orthorhombic CNVZr [Pmma] / PBEsol+DMFT / maximum long-time d-shell magnetic moment in the paramagnetic phase: 0.264 Bohr magnetons / largest instantaneous d-shell magnetic moment: 1.780 Bohr magnetons / mass enhancement factor: 1.306
cubic RhSr$_2$ [Fm-3m] / hybrid DFT (HSE06) (remark: doubtful: it includes the strain energy of another functional's geometry) / formation energy from the elements: -0.15 eV/atom
tetragonal AgHf$_2$MgPd$_2$Zr$_2$ [P4mm], 1/1 superlattice / DFT (PBEsol) / electronic density of states near the Fermi level (within about 0.4 eV): 0.534 states/eV per atom
MoPt2-type Ni$_2$V / HSE12s / theoretical energy gap: 0.00 eV
Pt10CdIn [Cmmm], 1 + 1 superlattice / SevenNet-0 (machine-learned potential) / shear modulus (VRH average): 38.27 GPa / VRH-averaged elastic modulus E: 108.1 GPa / isotropic Poisson ratio (VRH): 0.412 / aggregate compressional wave velocity V$_P$: 3.727 km s⁻¹ / transverse elastic wave velocity in the polycrystal: 1.443 km s⁻¹ / Debye characteristic temperature from elastic data: 191.7 K
cubic BaFeO$_6$RuSr [F-43m], 1/1 superlattice / DFT (PBEsol) (remark: not the ground state; doubtful: two programs disagree under PBEsol) / electronic density of states near the Fermi level (within about 0.4 eV): 0.671 states/eV per atom / spin polarization near E$_F$: 29.17 % / largest local spin magnetic moment μ$_{spin}$: 3.612 Bohr magnetons
SrNiCuAu [Pc], 2 + 2 superlattice / PET-OMat-S (machine-learned potential) / formation energy from the elements: -0.23 eV/atom
orthorhombic NiRhY$_2$ [Pmma], 1/1 superlattice / SevenNet-0 (machine-learned potential) / bulk modulus B$_0$: 89 GPa
monoclinic PbSi$_5$ [P2$_1$/m] / PET-OMat-S (machine-learned potential) / shear modulus (VRH average): 41.62 GPa / VRH-averaged elastic modulus E: 103.8 GPa / highest Γ-point phonon frequency of the simulation cell: 491.0 1/cm / isotropic Poisson ratio (VRH): 0.247 / aggregate compressional wave velocity V$_P$: 5.469 km s⁻¹ / transverse elastic wave velocity in the polycrystal: 3.171 km s⁻¹
CsNaZn2AsP [Pm], 2 + 2 superlattice / DFT (PBEsol) / mean atomic volume: 24.5 A^3/atom
monoclinic Mo$_3$NbTaTi [P2/m], 1/1 superlattice / WC / electronic density of states near the Fermi level (within about 0.4 eV): 0.979 states/eV per atom
orthorhombic As$_2$LaP$_2$Sc$_3$ [Cmmm], 1/1 superlattice / hybrid DFT (HSE06) / theoretical energy gap: 0.00 eV
orthorhombic Ni$_4$W [Immm] / DFT (r2SCAN) / mean atomic volume: 11.6 A^3/atom; vs experiment: Ni4W (I4/m): volume 11.67 Å³/atom (diffraction)
TaZn3 [P-6m2] / mBEEF (remark: doubtful: it includes the strain energy of another functional's geometry) / formation energy from the elements: 0.06 eV/atom
orthorhombic GeRu$_4$Si [Pmc2$_1$], 1/1 superlattice / DFT (PBEsol) / bulk modulus B$_0$: 273 GPa
orthorhombic GaLa$_6$Mg$_4$Sn [Cmmm], 1/1 superlattice / hybrid DFT (HSE06) (remark: doubtful: it includes the strain energy of another functional's geometry) / formation energy from the elements: -0.38 eV/atom
K6OS2 [P-3m1] / CAM-B3LYP / theoretical energy gap: 5.89 eV
trigonal Hg$_3$Se$_2$Te$_2$Zn [P3m1] / MACE-MPA-0+D3(BJ) (machine-learned potential) / stiffness matrix element C44: 10.63 GPa / highest Γ-point phonon frequency of the simulation cell: 195.3 1/cm / isotropic Poisson ratio (VRH): 0.370 / aggregate compressional wave velocity V$_P$: 2.872 km s⁻¹ / transverse elastic wave velocity in the polycrystal: 1.303 km s⁻¹ / Debye characteristic temperature from elastic data: 139.6 K
ZrO2 [Pnma] / hybrid DFT (HSE06) / ρ$_{calc}$: 4.732 g/cm3 / mean nearest-neighbour distance: 2.082 Å / unit cell dimension a: 10.15 Å / cell length b: 3.269 Å / lattice constant c: 5.215 Å / mean Zr–neighbor distance (6 nearest neighbors): 2.102 Å; vs experiment: ZrO2 (phase not stated): density 6.1 g/cm³ (structural zirconia ceramic)
orthorhombic Cs$_2$Cu$_2$SSe [Amm2] / DFT (PBEsol) / formation energy from the elements: -0.73 eV/atom
tetragonal HfGeO$_4$ (hafnium germanate) [I4$_1$/amd] / hybrid DFT (HSE06) / mean atomic volume: 11.5 A^3/atom; vs experiment: HfGeO4 (I41/a): volume 10.34 Å³/atom (diffraction)
trigonal Ga$_2$MgTi$_2$Zn [P-3m1], 2/2 superlattice / HSEsol / theoretical energy gap: 0.00 eV
monoclinic HfSc$_3$ [P2$_1$/m] / PET-OMAD-S (machine-learned potential) / Debye characteristic temperature from elastic data: 265.2 K
Hf2Zr2C2SeS [P-6m2], 1 + 1 superlattice / PET-OMAD-S (machine-learned potential) / formation energy from the elements: -1.39 eV/atom